With SCAN, we obtain for ZnHgSeTe (space group #156) (remark: doubtful: it includes the strain energy of another functional's geometry) a formation energy of -0.36 eV per atom.
Calculations on VRu₃ (space group #194) (+3.6% shear strain between [0001] and [11-20]) with r2SCAN yield a density of states within about 0.2 eV of the Fermi level of 1.307 states/eV per atom, an energy relative to the unstrained cell of 5.618 meV/atom and a shear stress of 3.820 GPa.
Calculations on Cu₂NiSn (space group #123) (-3% uniaxial strain along [110]) with r2SCAN (remark: doubtful) yield an energy relative to the unstrained cell of 7.441 meV/atom.
With HSE06, we obtain for Cs₃ClBr₂ (space group #164) a bulk modulus of 12 GPa.
In experiments on unstrained FeSi (cubic FeSi (B20), P213), the smallest direct gap is 0.07 eV (single crystal, 7 K, spectroscopic ellipsometry). Calculations on B20 FeSi (+3% uniaxial strain along [110], other dimensions held) with M06-SX yield a computed smallest direct gap of 2.088 eV.
Calculations on TiCo₅As (space group #123) with PET-OMat-S (machine-learned potential) yield a formation energy of -0.12 eV per atom.
With r2SCAN, we obtain for Sc₄Fe₂O (space group #139) a density of states within about 0.2 eV of the Fermi level of 0.857 states/eV per atom, a spin polarisation near the Fermi level of -40.41 % and a largest spin moment on one atom of 2.452 μB.
With PET-OMat-S (machine-learned potential), we obtain for SnGe₄Si₇ (space group #8) a volume of 22.6 Å³ per atom.
Calculations on Ru₃PtNiAl₅ (space group #99) (+4.5% shear strain between [001] and [100]) with HSE06 yield a computed band gap of 0.00 eV.
Calculations on InGaBi₂ (space group #115) with PBEsol yield a bulk modulus of 39 GPa.
Calculations on RuAl₂ (space group #139) (+2% uniaxial strain along [110]) with TASK yield a reflectance at 589 nm of 39.97 %, a refractive index at 589 nm of 4.318, an extinction coefficient at 589 nm of 0.700, a refractive index at 193 nm of 2.219 and an extinction coefficient at 193 nm of 2.486.
Calculations on Sr₂HfSnO₆ (space group #12) with PBEsol yield an electron effective mass of 0.38 electron masses.
Calculations on RbKOsO₂F₄ (space group #8) with HSEsol yield a computed band gap of 3.14 eV.
With PBEsol, we obtain for V₃W₂Al (space group #123) a density of states within about 0.2 eV of the Fermi level of 0.751 states/eV per atom, a shear modulus (Hill average) of 87.25 GPa, a Young's modulus (Hill average) of 230.0 GPa, an elastic constant C11 of 358.3 GPa, an elastic constant C12 of 158.3 GPa and an elastic constant C13 of 136.9 GPa.
Calculations on ZrPtSe₂Te₂ (space group #8) with mBEEF (remark: doubtful: it includes the strain energy of another functional's geometry) yield a formation energy of -0.79 eV per atom.
With LDA, we obtain for Ga6IrTeSe (space group P-6) (remark: doubtful: it includes the strain energy of another functional's geometry) an energy relative to the P-62c order of 4.282 meV/atom.
Calculations on Ag₃P₁₁ (space group #8) (at 1.5 GPa) with vdW-DF3-opt1 yield an electron effective mass of 0.49 electron masses.
With r2SCAN, we obtain for Sr₅PbSe₆ (space group #162) a formation energy of -2.01 eV per atom.
With MACE-MPA-0 (machine-learned potential), we obtain for Y₃Ni₃Sn (space group #63) a lowest optical phonon at the zone centre (negative if imaginary) of 49.47 cm⁻¹.
With rVV10, we obtain for CH₄N₂Te (space group #18) a density of 2.548 g/cm³, a mean distance to the nearest neighbour of 1.201 Å, a lattice constant a of 4.479 Å, a lattice constant b of 8.127 Å, a lattice constant c of 6.146 Å and a mean distance from the Te site to its first shell of neighbours of 2.111 Å.
With HSE06+BSE, we obtain for AlGaN₂ (space group #164) a reflectance at 589 nm of 17.98 % and a refractive index at 589 nm of 2.472.
Calculations on PbZrO3 (space group Pbam) (+3% biaxial strain in the (001) plane) with PBEsol yield an electron effective mass of 0.36 electron masses.
Calculations on CdBiI (space group #11) with rVV10 yield a bulk modulus of 20 GPa.
With PBEsol, we obtain for TiZr₈ (space group #191) a volume of 21.5 Å³ per atom.
Calculations on Ta5C3Sb2 (space group R-3m) with PET-OMat-S (machine-learned potential) yield a volume of 14.9 Å³ per atom.
Calculations on InSbCl6 (space group C2/m) with PBEsol (remark: doubtful) yield an electron effective mass of 0.50 electron masses.
With r2SCAN, we obtain for Rb₂CuCl₃ (space group #139) a formation energy of -1.49 eV per atom.
With PET-OMat-S (machine-learned potential), we obtain for MgHf₂Ni₄Al (space group #162) a shear modulus (Hill average) of 53.59 GPa, a Young's modulus (Hill average) of 142.3 GPa, a highest zone-centre vibration of the computed cell of 348.2 cm⁻¹, an energy relative to the P-3m1 order of -2.195 meV/atom, a Poisson's ratio (Hill average) of 0.327 and a longitudinal speed of sound in a polycrystal of 4.814 km/s.
With r2SCAN+D4, we obtain for C10Br8 (space group P21/c) (remark: doubtful: it includes the strain energy of another functional's geometry) a formation energy of 0.11 eV per atom.
With PBEsol, we obtain for Cs₂Cu₂Cd₂Se₃S (space group #8) a volume of 27.9 Å³ per atom.
Calculations on TaW₃Ni₂ (space group #65) with optPBE-vdW yield a formation energy of 0.01 eV per atom.
Calculations on Cu₃VSSe₃ (space group #160) with PBEsol yield a hole mass (harmonic mean over directions) of 0.536 m_e, a shear modulus (Hill average) of 25.04 GPa, a Young's modulus (Hill average) of 63.04 GPa, an elastic constant C11 of 77.06 GPa and an elastic constant C12 of 25.89 GPa.